Computed values

Crystal, Symmetry, experiment, Theory, Volume [Å³/atom]
La₂Pd₅Ga₅ intermetallic, Pmmm, -, r2SCAN, 18.4
LiScPu2S4, P2/m, -, r2SCAN, 20.3
C₆H₃O₂NCl₂, P1̄, "volume 12.94 Å³/atom (150 K, diffraction)", r2SCAN+rVV10, 12.3
Nb3Ru3Ir2, Pmmm, -, r2SCAN, 15.3
RbYHgI₆ (rubidium yttrium mercury iodide), P312, -, r2SCAN+rVV10, 45.0
Ba₈AgGa₂ intermetallic, C2/m, -, r2SCAN, 44.5
C₁₈H₁₀Br₂N₂O₄, P2₁/c, "volume 11.17 Å³/atom (298 K, diffraction)", r2SCAN+rVV10, 10.5
Ca₄Mg₃Ag intermetallic, P4/mmm, -, r2SCAN, 29.6
K₂PtCl₄ (potassium platinum chloride), P4/mmm, volume 29.23 Å³/atom (diffraction), r2SCAN+rVV10, 28.0
NaAlGe₂O₆, C2/c, -, r2SCAN, 13.0
pyroxene LiGe₂VO₆, -, volume 11.04 Å³/atom (diffraction), r2SCAN+U, 11.1
Y₅NiS₄ (yttrium nickel sulfide), C2/m, -, r2SCAN, 21.5
Mg3RhGa4, C2/m, -, r2SCAN, 18.1
SrIr6In12, R-3m, -, r2SCAN, 21.7
Ca₂MgIr₂ intermetallic, C2/c, -, r2SCAN, 21.7
Mg3[BPO4(OH)3]2·6H2O, P-1, volume 8.28 Å³/atom (diffraction), r2SCAN+rVV10, 8.0
Ga₂ThBr₆ (gallium thorium bromide), Pnnm, -, r2SCAN+rVV10, 35.5
Mg₂Au₃Zn₂ intermetallic, Cmmm, -, r2SCAN, 17.2
Rb₅I₄Br, I4/mmm, -, r2SCAN+rVV10, 47.1
LaCoGa4, Pmma, -, r2SCAN, 17.9
Rb₂PrNpO₆ (rubidium praseodymium neptunium oxide), Fm3̄m, -, r2SCAN, 17.1
Y₄BiAs₂Se, P2/m, -, r2SCAN+rVV10, 25.9
TaCo4Cu, F-43m, -, r2SCAN, 12.1
La5Sc3, Cmmm, -, r2SCAN, 32.1
BaSrMgAs2, Cmc21, -, r2SCAN+rVV10, 30.3
TlAlV₂O₈ (thallium aluminum vanadium oxide), C2/m, -, r2SCAN, 12.6
Ag₂Au₈Ga intermetallic, C2/m, -, r2SCAN, 17.4
Y₉AlSi₃S₂₁, R3, -, r2SCAN, 21.0
VCr3Pd12, P4/mmm, -, r2SCAN, 14.7
KCuSbBr₆, C2, -, r2SCAN+rVV10, 32.7
AgNi₂VS₄ (silver nickel vanadium sulfide), P4̄2m, -, r2SCAN, 20.7
Cs₃CuHf₂Te₁₀ (cesium copper hafnium telluride), P1̄, -, r2SCAN+rVV10, 37.4